First-principles data

When Ge3HfSn2O9 (P4mm) is calculated with rVV10, the theoretical min. direct gap is 2.112 eV.

We ran DFT (LDA) on VSnPtSe6 (P3m1) (ε_[11-20] = +1.5%, uniaxial) and found that its density of states within about 0.2 eV of the Fermi energy is 0.389 states/eV per atom, its electron spin polarization in an energy window around EF is 71.84 % and its largest atomic spin magnetic moment is 1.561 μB.

When CdPb3O4 (P4mm) is calculated with PBE+D3, the theoretical min. direct gap is 1.568 eV.

We ran SCAN on Pb2CGe (R3m) (+5.4% shear, axes [0001] and [1-100]) and found that its DOS at the Fermi level is 0.236 states/eV per atom.

When zirconium triselenide (ZrSe3) (P2_1/m) (ε_[100] = -0.75%, uniaxial) is calculated with GFN1-xTB (tight binding), the average volume per atom is 21.8 Å³/atom. As measured, unstrained ZrSe3 (P21/m) has a volume of 23.89 Å³/atom (diffraction).

We ran DFT-PBE on NbAs (P63/mmc) and found that its density of states within about 0.2 eV of the Fermi energy is 0.537 states/eV per atom, its mean carrier speed at the Fermi energy is 2.490 10⁵ m/s, its direction-averaged Drude plasma frequency is 2.422 eV, its free-carrier plasma energy in the ab plane is 2.471 eV, its Drude plasma frequency for light polarized along c is 2.321 eV and its direction-averaged resistivity scaling figure of merit (ρ0λ) is 24.88 10⁻¹⁶ Ω m².

When GaAlO3 (R32) (ε_biax = -2.4% in the (10-10) plane) is calculated with DFT-PBE, the strain energy is 14.47 meV per atom and the mean in-plane stress σ∥ (positive = tensile) is -10.21 GPa.

We ran DFT-PBEsol on LiInHf2O6 (Pmm2) (under 3 GPa) (remark: doubtful) and found that its harmonic mean of the directional hole effective masses is 2.696 m_0.

When Co3Ni3Cd2N2 (Pmmm) (ε_[100] = +3%, uniaxial) is calculated with DFT-PBEsol, the length of lattice vector a is 3.843 Å, the cell parameter along the b axis is 3.761 Å, the length of lattice vector c is 7.631 Å, the D_calc is 9.118 g/cc, the mean distance to the closest neighbouring atom is 2.053 Å and the shortest center-to-vertex distance in the N coordination polyhedron is 1.881 Å.

When molybdenum ditelluride (MoTe2) (P2_1/m) (ε_biax = -1.6% in the (001) plane) is calculated with PBE+D3(BJ), the length of lattice vector a is 6.234 Å, the cell parameter along the b axis is 3.415 Å, the length of lattice vector c is 13.56 Å, the D_calc is 8.099 g/cc, the mean distance to the closest neighbouring atom is 2.725 Å and the shortest center-to-vertex distance in the Te coordination polyhedron is 2.697 Å. In experiments on MoTe2 (1T' monoclinic, P21/m), a = 6.328, b = 3.477 Å (300 K, monoclinic setting, neutron powder diffraction, on the paper's own axes). In experiments on unstrained MoTe2 (β, monoclinic, P21/m), the density is 7.67 g/cm³.

When MgCoAu (Amm2) is calculated with EAM (force field) (remark: doubtful: it relaxed to a cell whose proportions differ from the given one's by over 8%; without LO-TO splitting), the highest-frequency Γ mode without LO–TO splitting is 394 1/cm.

We ran DFT-PBEsol on V5C2N3 (R-3m) (under 8 GPa) and found that its density of states within about 0.2 eV of the Fermi energy is 0.610 states/eV per atom.

We ran MS2 on a 2D form of GST124 (GeSb2Te4) (remark: doubtful) and found that its valence band maximum below the vacuum level is 5.08 eV.

We ran PBE+U on Cs2KCrF6 (Fm-3m) and found that its theoretical lowest unoccupied minus highest occupied band energy on the Brillouin-zone sampling grid (can exceed the band gap, 0 if smaller than 0.1 eV) is 4.26 eV.

When TaZrSi2 (R-3m) (ε_biax = -1% in the (0001) plane) is calculated with MACE-MPA-0 (machine-learned potential), the strain energy is 1.862 meV per atom and the mean in-plane stress σ∥ (positive = tensile) is -1.707 GPa.

When ordered Ta0.5Nb0.5MoC (P3m1) (P3m1 atomic arrangement with 20% mixed pairs) is calculated with AM05, the theoretical Eg is 0.00 eV.

When SnGeC14 (P-4m2) (+1% biaxial strain in the (001) plane) is calculated with MACE-MPA-0 (machine-learned potential), the average volume per atom is 7.5 Å³/atom.

When YScN2 (P4/mmm) is calculated with DFT-PBE, the formation enthalpy is -1.74 eV/atom.

We ran DFT-PBEsol on YInAl2N4 (P4/mmm) (remark: doubtful) and found that its harmonic mean of the directional hole effective masses is 0.713 m_0.

When NaH2N (I-4) is calculated with MACE-MPA-0 (machine-learned potential), the average volume per atom is 12.8 Å³/atom. As measured, NaH2N (Fddd) has a volume of 11.79 Å³/atom (diffraction).

When LiMg2Pd (Fm-3m) is calculated with DFT-PBE, the density of states within about 0.2 eV of the Fermi energy is 0.405 states/eV per atom and the mean carrier speed at the Fermi energy is 8.290 10⁵ m/s.

When VW2Ge3Si3 (Cm) is calculated with SCAN, the theoretical Eg is 0.00 eV.

We ran WC on ordered Hg0.4Mg0.6S0.8Se0.2 (R3m) and found that its average electron effective mass is 0.10 m_0.

We ran DFT-PBE on a 2D form of Al3In2GaSe6Te3 (remark: doubtful) and found that its conduction band minimum below the vacuum level is 4.55 eV.